Calculated properties

| Crystal | Space group | System | Method | Remark | Result | lab value |
|---|---|---|---|---|---|---|
| Th2Zn | I4/mcm | - | LDA | - | average DOS within approximately ±0.4 eV of the Fermi level 1.157 states/eV per atom | - |
| Si4H | - | ultrathin sheet, outermost H replaced by Br | PBEsol | - | average distance from each atom to its closest neighbor 2.301 Å; vertical distance between the top and bottom atoms 14.72 Å; substituent–host NN distance in the slab 2.232 Å | - |
| NiCu3 | R-3m | (11-20) surface, 3.7 Å film | r2SCAN | doubtful: it includes the strain energy of another functional's geometry | specific surface energy 1.97 J m⁻² | - |
| 1T-hafnium diselenide | P-3m1 | - | optB88-vdW | - | V/N 25.4 Å³/atom | - |
| Al4As3P | P-43m | - | PET-OMAD-S (machine-learned potential) | - | E_f -0.46 eV atom⁻¹ | - |
| Al2GeSiO7 | Cm | (010) slab, film thickness 11.8 Å | LDA | - | E_vac − E_VBM 7.35 eV | - |
| Nb3VC2 | P3m1 | (11-20) slab, film thickness 6.2 Å | PBE | - | average distance from each atom to its closest neighbor 2.066 Å; extent of the slab's atomic coordinates along the surface normal 4.629 Å; minimum nearest-neighbour distance 1.937 Å | - |
| ThAl2 | Fd-3m | Ni incorporated on the Al sublattice, 1 out of 16 | PBEsol | - | substitution energy -0.03 eV | - |
| Cs2GeCS | P-6m2 | - | PBEsol | - | cell parameter a 3.566 Å; unit-cell parameter c 11.94 Å; ρ 4.833 g cm⁻³; average distance from each atom to its closest neighbor 2.680 Å; minimum nearest-neighbour distance 2.059 Å | - |
| L11 PtCu | - | (11-20) slab, film thickness 9.5 Å | LDA | doubtful: it includes the strain energy of another functional's geometry | specific surface energy 2.41 J m⁻² | - |
| Hg4ZnS5 | R3m | - | Stillinger-Weber (force field) | - | V/N 23.9 Å³/atom | - |
| HfTiS2Se2 | P-3m1 | - | r2SCAN+rVV10 | - | average DOS within approximately ±0.4 eV of the Fermi level 0.192 states/eV per atom | - |
| spinel MgIn2O4 | Fd-3m | - | SevenNet-0+D3(BJ) (machine-learned potential) | - | E_f -1.98 eV atom⁻¹ | - |
| rutile VO2 | P42/mnm | (100) surface, 4.6 Å film | PBEsol | - | specific surface energy 0.84 J m⁻² | - |
| 2H epsilon-gallium selenide | - | - | PET-MAD-S 1.6+D3(BJ) (machine-learned potential) | - | E_f -0.69 eV atom⁻¹ | formation enthalpy = -159 kJ/mol (298 K) |
| NbWS2Te2 | - | sheet | PBEsol | - | average DOS within approximately ±0.4 eV of the Fermi level 0.660 states/eV per atom | - |
| ZrWO5 | Cc | - | HSE06@PBE | - | calculated energy gap 3.94 eV | - |
| MnB | - | (001) film, about 8 Å thick, with Cr for the outermost Mn | PBE | - | calculated energy gap 0.00 eV | - |
| B1 lead selenide | - | (001) slab, film thickness 15.5 Å | SevenNet-l3i5 (machine-learned potential) | - | specific surface energy 0.18 J m⁻² | - |
| NiCuAl3 | P-3m1 | (11-20) surface, 4.1 Å film | LDA | doubtful: it includes the strain energy of another functional's geometry | specific surface energy 1.67 J m⁻² | - |
| Pb2ZrTiO6 | P4mm | Sb substituting for Pb (site 2 of 2), 1 in 6 | SevenNet-l3i5 (machine-learned potential) | doubtful: it relaxed to a cell whose proportions differ from the given one's by over 8% | substitution energy 0.88 eV | - |
| PtNiAl2 | Pmn2_1 | - | LDA (VWN) | - | average DOS within approximately ±0.2 eV of the Fermi level 0.355 states/eV per atom | - |
| TeSe3O12 | P-1 | - | PBE | - | ΔE_mix vs. Pnma TeO3 and Pnma SeO3 11.54 meV atom⁻¹ | - |
| Mg2Zn2SnSiO8 | Imm2 | - | MACE-MPA-0 (machine-learned potential) | - | bulk modulus K 155 GPa | - |
| TaNbC2 | R-3m | - | PBE | - | average DOS within approximately ±0.4 eV of the Fermi level 0.330 states/eV per atom | - |
| pyrite-type zinc diselenide | - | (110) slab, film thickness 9.0 Å | PBE | - | electron affinity (EA) 4.36 eV | - |
| disilicon carbide | C222_1 | - | GFN1-xTB (tight binding) | - | average DOS within approximately ±0.4 eV of the Fermi level 0.070 states/eV per atom; ΔE_mix vs. P43212 Si and P43212 C 63.04 meV atom⁻¹ | - |
| HfTiN2 | P4/mmm | C incorporated on the N sublattice (next to 4 Hf and 2 Ti), 1 out of 16 | PBE | - | substitution energy 1.31 eV | - |
| Hf2Ta3NbC6 | Pm | neutral Hf antisite on the Ta site (site 3 of 3), 24-atom supercell | r2SCAN+SOC | - | average DOS within approximately ±0.4 eV of the Fermi level 0.254 states/eV per atom | - |
| LiC | Immm | - | LDA | - | average ε∞ 3.324; directionally averaged long-wavelength refractive index 1.823 | - |
| W4Se5Te3 | Pm | - | PBE0 | - | calculated widest DOS gap near the Fermi level EF 2.030 eV; calculated energy separation between the highest filled and lowest empty states 2.030 eV | - |
| Cd4TeSSe2 | Cm | - | PBE+D3(BJ) | - | hole effective mass (harmonic mean over directions) 0.168 m₀ | - |